Simulation summary

[DFT (PBE)] Sm2Pt2Sb (samarium platinum antimonide) (P4/mbm, No. 127): enthalpy of formation = -1.1 eV/atom
[r2SCAN+D3] RbSbAsF7 (P2_1, No. 4): enthalpy of formation = -2.5 eV/atom
[r2SCAN meta-GGA] WBe3B2 (tungsten beryllium boride) (P6/mmm, No. 191): enthalpy of formation = 0.0 eV/atom
[r2SCAN+U] stibivanite (VSb2O5) (C2/c, No. 15): enthalpy of formation = -1.7 eV/atom
[DFT (PBE)] KBaUTe3 (potassium barium uranium telluride) (C2/m, No. 12): enthalpy of formation = -1.1 eV/atom
[r2SCAN meta-GGA] intermetallic FeBe3 (I4/mmm, No. 139): enthalpy of formation = -0.1 eV/atom
[r2SCAN+D4] C3PO3N3 (R3m, No. 160): enthalpy of formation = -0.5 eV/atom
[r2SCAN+rVV10] ZnInGaS4 (zinc indium gallium sulfide) (R3m, No. 160): enthalpy of formation = -0.8 eV/atom
[r2SCAN meta-GGA] YScS3 (yttrium scandium sulfide) (Fddd, No. 70): enthalpy of formation = -2.3 eV/atom
[DFT (PBE)] VMnNi2Sb2 (vanadium manganese nickel antimonide) (P-4m2, No. 115): enthalpy of formation = -0.2 eV/atom
[r2SCAN meta-GGA] intermetallic Sc2Co (I4/mcm, No. 140): enthalpy of formation = -0.1 eV/atom [measured: formation enthalpy = -80.09 kJ/mol (powder, direct synthesis calorimetry)]
[r2SCAN meta-GGA] Li2CaGe (lithium calcium germanide) (Pmmn, No. 59): enthalpy of formation = -0.5 eV/atom
[HSE06+D3] HfSCl (Pmmn, No. 59): enthalpy of formation = -1.8 eV/atom
[r2SCAN+rVV10] MnVO3 (Cc): enthalpy of formation = -2.4 eV/atom
[r2SCAN meta-GGA] YCoGa3Ge (yttrium cobalt gallium germanide) (I4mm, No. 107): enthalpy of formation = -0.5 eV/atom
[r2SCAN meta-GGA] PbSiO3 (Pm-3m, No. 221): enthalpy of formation = -2.0 eV/atom [measured: PbSiO3 (alamosite, P2/c): formation enthalpy = -273.5 kcal/mol]
[optB86b-vdW] Ac4P2H2TeS (R3m, No. 160): enthalpy of formation = -1.5 eV/atom
[DFT (PBE)] Li4BO2I3 (C2, No. 5): enthalpy of formation = -1.6 eV/atom
[r2SCAN+rVV10] RbSb (P21/c): enthalpy of formation = -0.6 eV/atom [measured: RbSb (P212121): formation enthalpy = -100 kJ/mol (298.15 K, National Bureau of Standards selected value)]
[r2SCAN meta-GGA] Sr3Mn2Ni4P6 (strontium manganese nickel phosphide) (I4/mmm, No. 139): enthalpy of formation = -0.9 eV/atom
[PBE0] tetragonal double perovskite Sr2CdWO6: enthalpy of formation = -2.4 eV/atom
[r2SCAN meta-GGA] CeAl3C3 (cerium aluminum carbide) (P6_3/mmc, No. 194): enthalpy of formation = -0.4 eV/atom
[r2SCAN+U] BaCoO2 (barium cobalt oxide) (P3_121, No. 152): enthalpy of formation = -2.1 eV/atom
[r2SCAN meta-GGA] TiNi2B2 (titanium nickel boride) (I4/mmm, No. 139): enthalpy of formation = -0.6 eV/atom
[r2SCAN meta-GGA] Ca4Cu3Zn2P5 (calcium copper zinc phosphide) (P6_3/mmc, No. 194): enthalpy of formation = -0.9 eV/atom
[DFT (PBE)] MnPd3Ge (manganese palladium germanide) (P4/nmm, No. 129): enthalpy of formation = -0.4 eV/atom
[r2SCAN meta-GGA] PbTa2O6 (lead tantalum oxide) (Amm2, No. 38): enthalpy of formation = -2.7 eV/atom
[r2SCAN meta-GGA] InBF4 (I-42m, No. 121): enthalpy of formation = -2.7 eV/atom
[DFT (PBE)] intermetallic Ti3W5Cu6 (P4/mmm, No. 123): enthalpy of formation = 0.0 eV/atom
[r2SCAN meta-GGA] intermetallic La2MgAl3 (R-3m, No. 166): enthalpy of formation = -0.4 eV/atom
[DFT (PBE)] TiCrGe (titanium chromium germanide) (P-62m, No. 189): enthalpy of formation = -0.4 eV/atom
[r2SCAN meta-GGA] Cs2TlSrBr5 (cesium thallium strontium bromide) (C2/m, No. 12): enthalpy of formation = -1.9 eV/atom